DFT results

Q: What does optB86b-vdW give for BaCu4As2 (#65) (under 15 GPa pressure)?
A: The density of states within about 0.2 eV of the Fermi energy is 0.348 states/eV per atom.

Q: What does DFT-PBEsol give for NaCdPO4 (I-4) (+3% biaxial strain in the (100) plane, other dimensions held)?
A: The static dielectric constant ε0 is 6.3.

Q: What does M06-SX give for ordered InSe0.25S0.75 (#8)?
A: The calculated Eg^dir is 1.662 eV.

Task: estimate the DFT-HSE06 result for GaAl3N3P (Cm).
Answer: calculated Eg^dir 0.684 eV, Voigt–Reuss–Hill shear modulus 85.67 GPa, E_VRH 216.8 GPa, Poisson's ratio from the Hill-averaged bulk and shear moduli 0.266, empirical-model Hv 12.94 GPa and polycrystalline longitudinal sound velocity 8.607 km s⁻¹

Task: estimate the r²SCAN+SOC result for ScZrSnN (#164) (lattice parameters set to ScTiSnN values).
Answer: density of states within about 0.2 eV of the Fermi energy 0.303 states/eV per atom

Task: estimate the DFT-PBEsol result for Ba2HgAuAs2 (P-6m2).
Answer: compression modulus 49 GPa

Task: estimate the DFT-r2SCAN result for MgZnCd2Te4 (Cm).
Answer: average bond length from Te to its 4 closest atoms 2.783 angstrom

Q: What does rVV10 give for TaV2S6 (#148)?
A: The formation energy from the elements is -1.04 eV atom⁻¹.

Q: What does r²SCAN-L give for ordered Hg0.25Zn0.75Se (#215)?
A: The V/N is 24.6 A^3/atom.

Task: estimate the B3PW91 result for CsNaLiP (#160).
Answer: calculated Eg^dir 1.177 eV

Q: What does PET-OMat-S+D3(BJ) (machine-learned potential) give for LaAuSe2 (#58) (-3% (010) biaxial strain) (remark: without LO-TO splitting)?
A: The highest Γ-point phonon frequency is 226 cm-1.

Q: What does DFT-PBEsol give for MnIr2Ga (#123) (remark: without LO-TO splitting)?
A: The highest Γ-point phonon frequency is 256 cm-1.

Task: estimate the vdW-DF-cx result for CoNiAgIr (#25) (+1% [010] uniaxial strain).
Answer: density of states within about 0.2 eV of the Fermi energy 1.420 states/eV per atom, average band velocity magnitude at EF 2.005 10⁵ m/s, spin polarisation in the vicinity of the Fermi level -44.91 % and maximum local spin moment 1.637 μ_B

Q: What does DFT-r2SCAN give for PtPbF6 (R-3) (on the lattice of NiPbF6)?
A: The calculated band gap is 2.58 eV.

Task: estimate the DFT-r2SCAN result for PbSi5C4Ge2 (P3m1).
Answer: formation energy from the elements 0.42 eV atom⁻¹

Q: What does optB88-vdW give for MoIr (P4/mmm)?
A: The V/N is 15.0 A^3/atom.
Experiment gives MoIr (Pmma) a volume of 14.64 Å³/atom (diffraction).

Q: What does HSE06+D3(BJ) give for W2ReS5Te (#8)?
A: The density of states within about 0.2 eV of the Fermi energy is 0.237 states/eV per atom.

Q: What does PET-MAD-S 1.6 (machine-learned potential) give for In4Al2As3Sb3 (#156)?
A: The V/N is 29.6 A^3/atom.

Q: What does DFT (LDA) give for CdSbP (#5) (+1% [100] uniaxial strain)?
A: The min. optical phonon freq. at Γ (imag. as negative) is 46.55 cm-1.

Q: What does PET-OMat-S (machine-learned potential) give for PdSnBi2 (#65)?
A: The compression modulus is 49 GPa.

Q: What does PET-OMat-S (machine-learned potential) give for TiPt5P (P4/mmm)?
A: The V/N is 15.5 A^3/atom.

Task: estimate the rVV10 result for 2H-tantalum disulphide (#194) (+1.5% [1-100] uniaxial strain) (remark: without LO-TO splitting).
Answer: highest Γ-point phonon frequency 382 cm-1
In the lab, unstrained TaS2 (2H, P63/mmc) shows a highest zone-centre phonon of 400 cm⁻¹ (Raman spectroscopy).

Q: What does PET-MAD-S 1.6 (machine-learned potential) give for pyrite-type platinum dinitride (+1.6% (001) biaxial strain)?
A: The V/N is 9.6 A^3/atom.

Task: estimate the r²SCAN+SOC result for Rb2LiIrBr6 (#164) (+1.2% (11-20) biaxial strain).
Answer: E_strain 0.722 meV/atom and half-trace of the in-plane stress tensor (compression negative) 0.306 GPa

Q: What does DFT-r2SCAN give for SrPdAg4 (#187) (lattice parameters set to SrPdCu4 values)?
A: The density of states within about 0.2 eV of the Fermi energy is 0.223 states/eV per atom.

Q: What does DFT-r2SCAN give for Mg2ZnN2 (I4/mmm) (-2% uniaxial strain along [100])?
A: The direction-averaged lattice contribution to the thermal conductivity at room temperature is 19.30 W/mK, the κL perpendicular to c at room temperature is 18.41 W/mK, the κL along the c axis at room temperature is 21.08 W/mK and the Tr(κL)/3 at room temperature with zero isotopic mass variance is 20.75 W/mK.

Q: What does rMS-RPBEl give for Cs2Pd3Se4 (#69) (remark: doubtful: it relaxed to a cell whose proportions differ from the given one's by over 8%)?
A: The V/N is 34.0 A^3/atom.

Task: estimate the DFT (LDA) result for Al3PAs2 (#156).
Answer: aggregate shear-wave velocity VS 3.584 km s⁻¹ and θD^el 426.6 K

Q: What does DFT-PBEsol give for Al4GaN3O3 (#25)?
A: The compression modulus is 123 GPa.

Task: estimate the DFT-HSE06 result for CsY2TlTe4 (#187).
Answer: D_calc 5.726 g/cm^3, nearest-neighbor distance averaged over all atoms 3.238 angstrom, unit-cell edge length a 4.480 angstrom, cell parameter along the c axis 17.11 angstrom and mean distance d_avg of the 3 nearest atoms from the Te site 3.102 angstrom

Task: estimate the DFT-PBEsol result for Ge7C (Pm) (remark: without LO-TO splitting).
Answer: highest Γ-point phonon frequency 602 cm-1

Task: estimate the DFT-r2SCAN result for D022 VPt3 (I4/mmm).
Answer: density of states within about 0.2 eV of the Fermi energy 0.757 states/eV per atom, average band velocity magnitude at EF 4.006 10⁵ m/s, spin polarisation in the vicinity of the Fermi level 42.56 % and maximum local spin moment 1.326 μ_B
As measured, VPt3 (phase not stated) has an ordered moment of 1 μB (for V, 1.7 K, atomically ordered).